Computed values

1. W3Nb4 [R3m]: PET-OMat-S (machine-learned potential) (remark: without LO-TO splitting) top optical phonon 213 cm⁻¹
2. ordered Mg0.5Zn0.5O [P3m1], (0001) biaxial strain, ε = +1.5%: optB88-vdW (remark: without LO-TO splitting) top optical phonon 521 cm⁻¹
3. AuBiH2F2 [R3m]: SevenNet-0+D3(BJ) (machine-learned potential) (remark: without LO-TO splitting) top optical phonon 1227 cm⁻¹
4. Cd3CTe [Pmmm]: SevenNet-l3i5 (machine-learned potential) (remark: without LO-TO splitting) top optical phonon 574 cm⁻¹
5. cesium hexafluorosilicate [Fm-3m]: DFT (PBEsol) (remark: without LO-TO splitting) top optical phonon 703 cm⁻¹ [measured: highest zone-centre phonon 723 cm⁻¹ (powder, infrared absorption in Nujol mull)]
6. HgCdSeTe [R3m], at p = 3 GPa: Stillinger-Weber (force field) (remark: without LO-TO splitting) top optical phonon 253 cm⁻¹
7. BiOBr [Pnma], +2.25% biaxial strain in the (001) plane: DFT (PBEsol) (remark: without LO-TO splitting) top optical phonon 480 cm⁻¹
8. calcium chloride [Fm-3m]: DFT (PBE) (remark: without LO-TO splitting) top optical phonon 186 cm⁻¹
9. PdZrP2 [P4/nmm]: SevenNet-0 (machine-learned potential) (remark: without LO-TO splitting) top optical phonon 279 cm⁻¹
10. α-cristobalite-like CO2 [P41212]: DFT (PBEsol) (remark: without LO-TO splitting) top optical phonon 1242 cm⁻¹ [measured: CO2 (alpha-CO2 (cubic), Pa-3): highest zone-centre phonon 2344 cm⁻¹ (film, 65 K, infrared transmission spectroscopy)]
11. GaAlN2 [R3m]: DFT (PBEsol) (remark: without LO-TO splitting) top optical phonon 707 cm⁻¹
12. ordered Hf0.5Zr0.5I4 [P2]: PBE+D3(BJ) (remark: without LO-TO splitting) top optical phonon 219 cm⁻¹
13. wurtzite Si0.5Ge0.5, (10-10) biaxial strain, ε = +0.8%: PET-OMat-S (machine-learned potential) (remark: without LO-TO splitting) top optical phonon 394 cm⁻¹ [measured: Si0.5Ge0.5 (diamond-type random alloy, Fd-3m): highest zone-centre phonon 490 cm⁻¹ (film, 300 K, Raman scattering)]
14. ordered Ge0.125Si0.875 [Amm2], at p = 4.5 GPa: GFN1-xTB (tight binding) (remark: without LO-TO splitting) top optical phonon 481 cm⁻¹
15. ordered Cd0.5Hg0.5S [P-4m2], (001) biaxial strain, ε = -0.75%: DFT (PBEsol) (remark: without LO-TO splitting) top optical phonon 282 cm⁻¹
16. Fe2Co3Ni [P3m1]: MACE-MPA-0 (machine-learned potential) (remark: without LO-TO splitting) top optical phonon 239 cm⁻¹
17. Mo2NbMg [P2/m]: DFT (PBEsol) (remark: without LO-TO splitting) top optical phonon 352 cm⁻¹
18. Sc2YN3 [P-3m1]: PET-OMAD-S+D3(BJ) (machine-learned potential) (remark: without LO-TO splitting) top optical phonon 650 cm⁻¹
19. CaCNSb [R3m], at p = 1 GPa: DFT (PBEsol) (remark: without LO-TO splitting) top optical phonon 1733 cm⁻¹
20. Pb3Si5 [P3m1]: PET-MAD-S 1.6 (machine-learned potential) (remark: without LO-TO splitting) top optical phonon 499 cm⁻¹
21. hafnium monosilicide [Cmmm]: AM05 (remark: without LO-TO splitting) top optical phonon 322 cm⁻¹
22. NiMgO2 [R-3m]: r2SCAN meta-GGA (remark: without LO-TO splitting) top optical phonon 567 cm⁻¹
23. ZrHfSr2O6 [Amm2]: MACE-MPA-0+D3(BJ) (machine-learned potential) (remark: without LO-TO splitting) top optical phonon 804 cm⁻¹
24. TaInS2Se2 [Pm]: PET-MAD-S 1.6+D3(BJ) (machine-learned potential) (remark: without LO-TO splitting) top optical phonon 334 cm⁻¹